Simulation summary

Within optB88-vdW, the Ta<sub>Nb</sub> defect in a sheet of NbSSe (under +1% of biaxial strain in its plane, 25% Ta) (remark: doubtful) is found to have a work function of 5.89 eV.

The (1 0 0) surface of ordered CrP<sub>0.5</sub>As<sub>0.5</sub> in Pmn2<sub>1</sub>, orthorhombic (6.2 Å film) was studied in PBE (remark: doubtful), where its work function equals 4.26 eV.

Within PBEsol, the (0 0 1) surface of tantalum boride (TaB) in Fm-3m, cubic (18.4 Å film) is found to have a work function of 4.91 eV. In experiments on TaB (Cmcm), the work function is 2.89 eV.

The (11-20) surface of molybdenum phosphide (MoP) in P-6m2, hexagonal (11.3 Å film) was studied in PBE, where its work function equals 4.58 eV.

Within rev-vdW-DF2, the (1 0 0) surface of thorium antimonide (ThSb<sub>2</sub>) in P4/nmm, tetragonal (6.5 Å film) is found to have a work function of 4.24 eV.

Within PBE, a thin (110)-oriented layer of CuZn intermetallic (about 8 Å thick, with Ti for the outermost Cu) is found to have a work function of 4.54 eV.

The (0 1 0) surface of chromium antimonide (CrSb<sub>2</sub>) in Pnnm, orthorhombic (10.3 Å film) was studied in r2SCAN (remark: not the ground state), where its work function equals 4.88 eV.

Within RPBE, the (1 0 1) surface of copper oxide (CuO) in P4<sub>2</sub>/mmc, tetragonal (10.2 Å film) is found to have a work function of 4.81 eV. When CuO (C2/c) is measured, the work function is 5.34 eV (photoelectric threshold of semiconductor, surface possibly not fully clean).

A thin (111)-oriented layer of nickel silicide (NiSi<sub>2</sub>) (about 9 Å thick, with Mo for the outermost Si) was studied in PBEsol, where its work function equals 4.09 eV.

Within PBEsol, the (0 0 1) surface of rock-salt LuS (15.9 Å film) is found to have a work function of 2.47 eV.

Within PBE, the (100) surface of Sc5AlN6 in C2/m (4.7 Å film) is found to have a work function of 3.20 eV.

Within PBEsol, a thin (010)-oriented layer of titanium silicide (TiSi) (about 8 Å thick) is found to have a work function of 3.66 eV.

Within PBEsol, the (1 1 0) surface of vanadium nitride (V<sub>2</sub>N) in I4<sub>1</sub>/amd, tetragonal (7.0 Å film) is found to have a work function of 3.65 eV.

Within r2SCAN, the (1 1 0) surface of β-CoAl (6.0 Å film) is found to have a work function of 4.88 eV.

A 2D sheet of BiScSTe<sub>2</sub> in R3m, rhombohedral (2 layers) was studied in rVV10 (remark: doubtful), where its work function equals 5.86 eV.

Within PBE, the (0 0 1) surface of MnP-type VAs (9.4 Å film) is found to have a work function of 4.62 eV.

The (11-20) surface of Co2PdNi in R-3m (6.4 Å film) was studied in PBEsol, where its work function equals 4.66 eV.

The (11-20) surface of NiAl in R-3m (5.5 Å film) was studied in LDA, where its work function equals 4.37 eV. In the lab, NiAl (CsCl structure (B2), Pm-3m) shows a work function of 4.81 eV ((110) face, photoemission low-energy cutoff).

Within PBEsol, the (110) surface of NaBi in P4/mmm (9.6 Å film) is found to have a work function of 3.12 eV.

A 2D sheet of MoSeTe in Pnma, orthorhombic (1 layer) was studied in r2SCAN+rVV10, where its work function equals 4.74 eV.

Within LDA, the (0 0 1) surface of hafnium zirconium nitride (HfZr<sub>2</sub>N<sub>3</sub>) in I4/mmm, tetragonal (20.6 Å film) is found to have a work function of 2.52 eV.

The (11-20) surface of AuCu2 in P-3m1 (5.4 Å film) was studied in LDA, where its work function equals 5.10 eV.

The (0 1 0) surface of Fe<sub>5</sub>CoNi<sub>2</sub> intermetallic in Cmm2, orthorhombic (3.8 Å film) was studied in vdW-DF-cx, where its work function equals 4.68 eV.

The (0 1 0) surface of NbMo<sub>5</sub> intermetallic in Cmmm, orthorhombic (13.3 Å film) was studied in LDA, where its work function equals 4.80 eV.